Formula  Symmetry  System  Functional  Remark  Result  experiment
B2 BeNi (110)  -  film 5.5 angstroms in thickness  GGA-PBEsol  -  density of states within about 0.2 eV of the Fermi energy 0.425 states/eV per atom  -
lead tin oxide (PbSnO2)  P4/nmm, no. 129  two-dimensional structure, 1L nanosheet  HSE06@PBE  doubtful  ionization energy 5.01 eV  -
cubic Li2S (111)  -  film 13.1 angstroms in thickness  HSE06@PBE  -  ionization energy 5.30 eV  -
intermetallic ThHg2  -  slab model of the (11-20) surface, about 7 Å thick, with zinc in place of the outermost mercury  r2SCAN+SOC  -  density of states within about 0.2 eV of the Fermi energy 0.961 states/eV per atom  -
magnesium zinc cadmium fluoride (MgZnCd2F8)  Immm, no. 71  -  GGA-PBEsol  -  conduction-band effective mass 0.46 mₑ  -
chalcopyrite CuInSe2 (110)  -  film 8.3 angstroms in thickness  PBE+D3(BJ)  -  ionization energy 5.01 eV  CuInSe2 (I-42d): ionisation energy 5.65 eV (single crystal, (011) face, photoelectron spectroscopy)
indium gallium selenide (InGa5Se6)  Cm, no. 8  two-dimensional structure, 2 layers thick  LDA  doubtful  ionization energy 5.65 eV  -
NbMoIr2Si2  Pmc21  -  RPBE  -  density of states within about 0.4 eV of the Fermi energy 0.543 states/eV per atom; spin polarisation near the Fermi level 2.63 %; maximum local spin moment 0.291 Bohr magnetons  -
intermetallic TiPtCuAl3 (010)  Amm2, no. 38  film 5.5 angstroms in thickness  EAM (force field)  -  surface energy 1.34 J/m2  -
alpha-quartz SiO2 (0001)  P3221, no. 154  film 5.5 angstroms in thickness  HSE06@PBE  -  ionization energy 9.65 eV  SiO2 (amorphous): ionisation energy 9.4 eV
BaClBr  P4/nmm  -  GGA-PBE  -  mean atomic volume 33.3 Å³/atom  -
ThGeSe  I4/mmm, no. 139  neutral hydrogen interstitial (H_i), 30-atom simulation cell, with respect to the elemental phases  GGA-PBEsol  doubtful  E_f 0.28 eV  -
SnSb2Te4  -  thallium on the tin site (Tl_Sn) in a sheet, at an equibiaxial in-plane strain of +1%, 1 of every 4 replaced  GGA-PBEsol  -  a-axis lattice constant 4.322 Å; thickness excluding van der Waals radii 10.88 Å; ⟨dNN⟩ (dopant site, 6-fold coordination) 3.166 Å; ΔA_atom/A_atom 0.000 %  -
yttrium oxide (Y2O3)  Pccn, no. 56  (010) surface plane, film 18.2 angstroms in thickness  GGA-PBEsol  -  ionization energy 3.87 eV  -
indium aluminum antimonide (InAl2Sb3)  P1, no. 1  tin on the aluminum site (Sn_Al) (site 2 of 4), 1-in-8 replacement  PW91  -  computed energy separation between the highest filled and lowest empty states 0.000 eV  -
intermetallic NiPt (10-10)  R-3m, no. 166  film 6.2 angstroms in thickness  LDA  -  mean nearest-neighbour distance 2.476 Å; distance between the top and bottom atomic planes of the slab 5.145 Å; smallest interatomic separation 2.398 Å  -
ZnCd3Se4  I-42m  -  HSE06@PBE  -  computed bandgap energy 1.40 eV  -
MoReS4  Pmma  -  optB88-vdW  doubtful: it includes the strain energy of another functional's geometry  ΔHf -0.74 eV per atom  -
Sb2Se2Te  -  silicon on the antimony site (Si_Sb) (next to 6 Se) in a sheet, -1.6% in-plane biaxial strain, 12.5% Si doping  HSE06  doubtful  CBM depth below vacuum 5.00 eV  -
InGa3As2Sb2  Fmm2, no. 42  -  r²SCAN  -  B0 57 GPa  -
Ge5SSe2Te2 (010)  Cm, no. 8  film 4.0 angstroms in thickness  LDA  -  computed bandgap energy 0.90 eV  -
Cs2CdCl3F  I4mm, no. 107  -  PBE+D3(BJ)  -  ΔHf -2.11 eV per atom  -
Pt2Mo-type VNi2  Immm  (010) surface, 5.3 Å film  LDA  -  density of states within about 0.2 eV of the Fermi energy 1.698 states/eV per atom  -
intermetallic Ag5In3  P-3m1, no. 164  -  PET-OMat-S (machine-learned potential)  -  lowest q = 0 optical phonon frequency ν_opt (minus sign if imaginary) 12.90 1/cm  -